Simulation summary

Crystal & Symmetry & System & experiment & Functional & Result \\
\hline
CaGa2SiN4 & I-42m & at 6 GPa & - & r²SCAN & lattice constant a 4.925 Å; c-axis lattice parameter 7.395 Å; mass per unit volume 4.881 g cm⁻³; mean NN distance 1.858 Å; smallest first-neighbour distance of gallium 1.969 Å; distance from gallium to the furthest atom in its first coordination sphere 1.969 Å \\
cubic BaCl2 & Fm-3m & - & a = 7.311 Å (fluorite); BaCl2 (Pnma): density = 3.89 g/cm³ (298 K) & r²SCAN & lattice constant a 7.333 Å; mass per unit volume 3.507 g cm⁻³; mean NN distance 3.175 Å; Ba–neighbour distance averaged over the 8 closest atoms 3.175 Å \\
SnS & Cmc21 & - & SnS (orthorhombic, Pnma): density = 5.22 g/cm³ (298 K) & rev-vdW-DF2 & lattice constant a 4.058 Å; unit-cell edge length b 11.51 Å; c-axis lattice parameter 4.234 Å; mass per unit volume 5.064 g cm⁻³; mean NN distance 2.629 Å \\
RhPdO2 delafossite & - & - & a = 3.024, c = 18.096 Å (295 K, powder X-ray diffraction) & r²SCAN & lattice constant a 3.036 Å; c-axis lattice parameter 18.09 Å; mass per unit volume 8.325 g cm⁻³; mean NN distance 2.005 Å; smallest first-neighbour distance of oxygen 1.998 Å; distance from oxygen to the furthest atom in its first coordination sphere 2.027 Å \\
TiClI3 & P63mc & at 6 GPa & - & HSE06+D3 & lattice constant a 7.628 Å; c-axis lattice parameter 6.086 Å; mass per unit volume 5.026 g cm⁻³; mean NN distance 2.352 Å; smallest first-neighbour distance of chlorine 2.159 Å; distance from chlorine to the furthest atom in its first coordination sphere 2.159 Å \\
TiNi2Cu & P4/mmm & - & - & r²SCAN & lattice constant a 3.040 Å; c-axis lattice parameter 5.195 Å; mass per unit volume 7.916 g cm⁻³; mean NN distance 2.503 Å \\
MgBe5S2Te4 & P3m1 & - & - & HSE & lattice constant a 3.888 Å; c-axis lattice parameter 19.37 Å; mass per unit volume 4.215 g cm⁻³; mean NN distance 2.309 Å; smallest first-neighbour distance of tellurium 2.398 Å; distance from tellurium to the furthest atom in its first coordination sphere 2.646 Å \\
InAl3As2Sb2 & R3m & - & - & HSE & lattice constant a 4.266 Å; c-axis lattice parameter 41.83 Å; mass per unit volume 4.451 g cm⁻³; mean NN distance 2.571 Å; smallest first-neighbour distance of arsenic 2.454 Å; distance from arsenic to the furthest atom in its first coordination sphere 2.654 Å \\
Ru3As7P5 & P1 & - & - & r²SCAN & lattice constant a 4.919 Å; unit-cell edge length b 7.487 Å; c-axis lattice parameter 7.851 Å; mass per unit volume 6.176 g cm⁻³; mean NN distance 2.308 Å; smallest first-neighbour distance of phosphorus 2.281 Å \\
W2TiSi2C5 & P3m1 & - & - & r²SCAN & lattice constant a 3.143 Å; c-axis lattice parameter 13.93 Å; mass per unit volume 7.411 g cm⁻³; mean NN distance 1.945 Å \\
TlSbF4 & C2 & +1% isotropic strain within the (001) plane & - & HSE & lattice constant a 7.946 Å; unit-cell edge length b 5.299 Å; c-axis lattice parameter 6.573 Å; mass per unit volume 5.026 g cm⁻³; mean NN distance 2.111 Å; smallest first-neighbour distance of fluorine 1.942 Å \\
NbOCl2Br & C2/m & - & - & r2SCAN+D3(BJ) & lattice constant a 13.10 Å; unit-cell edge length b 3.799 Å; c-axis lattice parameter 11.30 Å; mass per unit volume 3.585 g cm⁻³; mean NN distance 2.218 Å; β (conventional cell) 121.2 degrees \\
NbSn2PtS8 & P2/m & - & - & r2SCAN+D3(BJ) & lattice constant a 5.752 Å; unit-cell edge length b 7.160 Å; c-axis lattice parameter 6.316 Å; mass per unit volume 4.992 g cm⁻³; mean NN distance 2.453 Å; β (conventional cell) 90.24 degrees \\
SrHOI & P63mc & -2% isotropic strain within the (0001) plane & - & r²SCAN & lattice constant a 4.192 Å; c-axis lattice parameter 11.63 Å; mass per unit volume 4.345 g cm⁻³; mean NN distance 1.875 Å; smallest first-neighbour distance of iodine 3.065 Å; distance from iodine to the furthest atom in its first coordination sphere 3.829 Å \\
CdZnSSe & P3m1 & -1.6% isotropic strain within the (0001) plane & - & HSE & lattice constant a 4.027 Å; c-axis lattice parameter 20.36 Å; mass per unit volume 5.032 g cm⁻³; mean NN distance 2.441 Å; smallest first-neighbour distance of cadmium 2.512 Å; distance from cadmium to the furthest atom in its first coordination sphere 2.647 Å \\
BiSc3S2Te4 & R3m & - & - & r2SCAN+D3(BJ) & lattice constant a 4.065 Å; c-axis lattice parameter 59.05 Å; mass per unit volume 5.414 g cm⁻³; mean NN distance 2.780 Å \\
CaCd2ZnSe4 & R3m & - & - & HSE & lattice constant a 4.320 Å; c-axis lattice parameter 43.05 Å; mass per unit volume 4.628 g cm⁻³; mean NN distance 2.608 Å; smallest first-neighbour distance of selenium 2.456 Å; distance from selenium to the furthest atom in its first coordination sphere 2.883 Å \\
Cd2Si2PSbAs2 & C2 & - & - & HSE & lattice constant a 12.42 Å; unit-cell edge length b 5.962 Å; c-axis lattice parameter 5.991 Å; mass per unit volume 4.909 g cm⁻³; mean NN distance 2.404 Å; β (conventional cell) 117.1 degrees \\
CaTiPt2Sn & I-4m2 & - & - & r²SCAN & lattice constant a 4.198 Å; c-axis lattice parameter 11.72 Å; mass per unit volume 9.593 g cm⁻³; mean NN distance 2.743 Å \\
Pt2Cu3 & R-3m & +1.2% isotropic strain within the (0001) plane & - & r²SCAN & lattice constant a 2.725 Å; c-axis lattice parameter 31.34 Å; mass per unit volume 14.36 g cm⁻³; mean NN distance 2.580 Å; smallest first-neighbour distance of platinum 2.643 Å; distance from platinum to the furthest atom in its first coordination sphere 2.725 Å \\
GaAl3As2PSb & Pm & -1% isotropic strain within the (001) plane & - & HSE & lattice constant a 6.977 Å; unit-cell edge length b 4.025 Å; c-axis lattice parameter 7.078 Å; mass per unit volume 4.010 g cm⁻³; mean NN distance 2.440 Å; smallest first-neighbour distance of arsenic 2.440 Å \\
CaHfGeO5 & C2/c & - & - & HSE & lattice constant a 6.875 Å; unit-cell edge length b 9.100 Å; c-axis lattice parameter 7.475 Å; mass per unit volume 5.757 g cm⁻³; mean NN distance 1.877 Å; β (conventional cell) 113.7 degrees \\
α-GeTe & R3m & at 1 GPa & GeTe (R3m) at ambient pressure: density = 6.14 g/cm³; GeTe (rhombohedral, R3m) at ambient pressure: a = 4.164, c = 10.69 Å (298 K, hexagonal axes) & r²SCAN & lattice constant a 4.167 Å; c-axis lattice parameter 10.82 Å; mass per unit volume 6.129 g cm⁻³; mean NN distance 2.809 Å; smallest first-neighbour distance of tellurium 2.809 Å; distance from tellurium to the furthest atom in its first coordination sphere 3.232 Å \\
BeCd4S5 & I-4 & at 0.5 GPa & - & r²SCAN & lattice constant a 8.899 Å; c-axis lattice parameter 5.678 Å; mass per unit volume 4.572 g cm⁻³; mean NN distance 2.327 Å; smallest first-neighbour distance of beryllium 2.131 Å; distance from beryllium to the furthest atom in its first coordination sphere 2.131 Å \\